First-principles data

Q: What does DFT-PBEsol give for orthorhombic HfPbGe<sub>2</sub>O<sub>8</sub> (Pmmm)?
A: The lowest q = 0 optical phonon frequency ν<sub>opt</sub> (minus sign if imaginary) is 68.92 1/cm.

Q: What does DFT-r2SCAN give for monoclinic AgAlSiTe<sub>2</sub>Se<sub>2</sub> (C2)?
A: The mean bond length at the Te site for 3-fold coordination is 2.643 angstrom and the mean bond length at the Se site for 3-fold coordination is 2.485 angstrom.

Q: What does r2SCAN+rVV10 give for monoclinic Ba<sub>4</sub>SiGeTe<sub>4</sub>Se<sub>4</sub> (Pm)?
A: The formation energy from the elements is -1.42 eV per atom.

Task: estimate the r2SCAN0 result for triclinic Na<sub>2</sub>AsPS<sub>4</sub> (P1) (ε_[001] = -1%, uniaxial).
Answer: calculated minimum direct band gap 3.169 eV

Q: What does DFT-PBEsol give for trigonal MgPd<sub>3</sub>Au<sub>2</sub> (P-3m1)?
A: The formation energy from the elements is -0.37 eV per atom.

Q: What does DFT-HSE06 give for trigonal Ru<sub>3</sub>Sb<sub>2</sub> (P-3m1)?
A: The C33 is 253.7 GPa, the C44 is 72.90 GPa, the ν<sub>VRH</sub> is 0.334, the speed of sound (longitudinal, polycrystalline) is 5.283 km s⁻¹, the isotropic aggregate V<sub>S</sub> is 2.640 km s⁻¹ and the elastic Debye temperature θ<sub>D</sub> is 340.4 K.

Q: What does HSE12s give for TiIrPdCu (F-43m)?
A: The DOS within ~0.2 eV of E<sub>F</sub> is 0.220 states/eV per atom and the mean Fermi velocity ⟨v<sub>F</sub>⟩ is 4.924 10⁵ m/s.

Task: estimate the MACE-MPA-0 (machine-learned potential) result for monoclinic BaZrSi<sub>2</sub>O<sub>7</sub> (C2).
Answer: lowest q = 0 optical phonon frequency ν<sub>opt</sub> (minus sign if imaginary) 52.29 1/cm

Q: What does WC give for trigonal ZnCd<sub>2</sub>Se<sub>3</sub> (P3m1)?
A: The calculated minimum direct band gap is 0.639 eV.
Experimentally, ZnCd2Se3 (alloy, P63mc) has a band gap of 1.99 eV (295 K, photoluminescence).

Q: What does DFT-PBEsol give for Ba6S5Te (C2/m) (+4.5% shear strain between [001] and [010])?
A: The static dielectric constant κ is 16.3.

Q: What does DFT (LDA) give for tetragonal LiBeAs (P4/nmm) (+3% equibiaxial strain in (100), other strain components zero)?
A: The strain energy per atom is 11.19 meV per atom and the average in-plane stress (σ<sub>xx</sub> + σ<sub>yy</sub>)/2 (tensile > 0) is 4.149 GPa.

Task: estimate the DFT-r2SCAN result for tetragonal CuHg<sub>2</sub>InSe<sub>4</sub> (I-4) ((001) in-plane biaxial strain of +0.5%).
Answer: ε<sub>⊥</sub> (normal to the (001) plane) -0.737 %

Task: estimate the DFT-r2SCAN result for tetragonal RbKLi<sub>2</sub>Se<sub>2</sub> (P4mm).
Answer: static dielectric constant κ 8.1

Task: estimate the DFT (LDA) result for SnSi9 (I-4) (remark: doubtful: it includes the strain energy of another functional's geometry).
Answer: formation energy from the elements 0.04 eV per atom

Q: What does SevenNet-l3i5 (machine-learned potential) give for orthorhombic NiAsTe (Pmn2<sub>1</sub>) (at the lattice parameters of NiAsSe) (remark: without LO-TO splitting)?
A: The maximum zone-center phonon frequency (no LO-TO splitting) is 307 1/cm.

Q: What does PET-OMAD-S+D3(BJ) (machine-learned potential) give for monoclinic In<sub>3</sub>GaTe<sub>2</sub>SeS (Cm) ([001]–[010] shear strain: +6.75%)?
A: The strain energy per atom is 8.485 meV per atom and the shear stress τ is 1.384 GPa.

Task: estimate the Stillinger-Weber (force field) result for trigonal Hg<sub>3</sub>Zn<sub>5</sub>S<sub>5</sub>Se<sub>3</sub> (P3m1) ((0001) in-plane biaxial strain of -2.4%) (remark: without LO-TO splitting).
Answer: maximum zone-center phonon frequency (no LO-TO splitting) 458 1/cm

Q: What does DFT-HSE06 give for awaruite (Ni<sub>3</sub>Fe) (ε_[110] = -3%, uniaxial)?
A: The magnetic moment per atom is 1.51 μB/atom.
In the lab, unstrained Ni3Fe (Pm-3m) shows a saturation moment per atom of 1.183 μB (magnetic induction).

Q: What does DFT-PBEsol give for monoclinic BaCO<sub>3</sub> (remark: without LO-TO splitting)?
A: The maximum zone-center phonon frequency (no LO-TO splitting) is 1430 1/cm.
As measured, BaCO3 (Pnma) has a highest zone-centre phonon of 1520 cm⁻¹ (unpolarised Raman).

Task: estimate the DFT-PBEsol result for orthorhombic AlGa<sub>4</sub>N<sub>3</sub>O<sub>3</sub> (Pmm2).
Answer: volume 12.1 A^3/atom

Q: What does PET-OMat-S+D3(BJ) (machine-learned potential) give for tetragonal ordered Ga<sub>0.4</sub>Al<sub>0.6</sub>As (I-4m2)?
A: The volume is 22.8 A^3/atom.

Q: What does DFT-PBEsol give for trigonal LaPt<sub>2</sub>ZnSi<sub>2</sub> (P-3m1)?
A: The lowest q = 0 optical phonon frequency ν<sub>opt</sub> (minus sign if imaginary) is 73.73 1/cm, the phonon-limited in-plane resistivity ρ<sub>ab</sub> at 300 K is 42.16 μΩ-cm, the e-ph resistivity at 300 K (I ∥ c) is 84.45 μΩ-cm, the electron-phonon coupling parameter is 1.211 and the 300 K electron mean free path is 2.889 nm.

Q: What does HISS give for cubic InZrCu<sub>4</sub> (F-43m)?
A: The lowest q = 0 optical phonon frequency ν<sub>opt</sub> (minus sign if imaginary) is 102.0 1/cm.

Q: What does DFT-HSE06 give for trigonal AcScTeO<sub>6</sub> (P312) (remark: without LO-TO splitting)?
A: The maximum zone-center phonon frequency (no LO-TO splitting) is 720 1/cm.

Task: estimate the DFT (LDA) result for Ca2Pd3Si (R-3m).
Answer: formation energy from the elements -0.86 eV per atom

Q: What does DFT-PBEsol give for TaAl4 (I4/m)?
A: The DOS within ~0.2 eV of E<sub>F</sub> is 0.562 states/eV per atom, the direction-averaged ω<sub>p</sub> is 4.116 eV, the in-plane Drude plasma frequency is 4.444 eV, the c-axis Drude plasma frequency is 3.367 eV, the ρ<sub>0λ</sub> averaged over transport directions is 12.83 10⁻¹⁶ Ω m² and the resistivity–mean free path product in the basal plane is 11.21 10⁻¹⁶ Ω m².

Task: estimate the DFT-r2SCAN result for monoclinic YLuTa<sub>2</sub>O<sub>8</sub> (C2).
Answer: a 6.953 angstrom, b-axis length 10.90 angstrom, c 5.042 angstrom, density ρ 8.660 g/cm3, mean NN distance 1.957 angstrom and interaxial angle β in the conventional cell 130.8 deg

Task: estimate the HISS result for L12 Pt<sub>3</sub>In ((111) in-plane biaxial strain of -0.8%).
Answer: DOS within ~0.2 eV of E<sub>F</sub> 0.527 states/eV per atom, mean Fermi velocity ⟨v<sub>F</sub>⟩ 5.333 10⁵ m/s, strain energy per atom 2.363 meV per atom and average in-plane stress (σ<sub>xx</sub> + σ<sub>yy</sub>)/2 (tensile > 0) -3.045 GPa

Task: estimate the DFT-PBEsol result for Ga2B2AsP3 (Pm).
Answer: formation energy from the elements -0.18 eV per atom

Q: What does MACE-MPA-0 (machine-learned potential) give for tetragonal Zr<sub>3</sub>NbAg<sub>2</sub> (P4/mmm)?
A: The C44 is 40.75 GPa, the ν<sub>VRH</sub> is 0.389, the speed of sound (longitudinal, polycrystalline) is 4.266 km s⁻¹, the isotropic aggregate V<sub>S</sub> is 1.821 km s⁻¹ and the elastic Debye temperature θ<sub>D</sub> is 222.9 K.

Task: estimate the HISS+SOC result for Ga3Al4P7 (R3m) (on the lattice of Ga3Al4As7).
Answer: calculated band-gap energy 2.59 eV

Q: What does DFT-r2SCAN give for hexagonal ordered In<sub>0.5</sub>Ga<sub>0.5</sub> (P-6m2)?
A: The density ρ is 6.764 g/cm3, the mean NN distance is 3.092 angstrom, the a is 3.267 angstrom, the c is 4.900 angstrom and the average distance from the In site to its 12 nearest neighbors is 3.180 angstrom.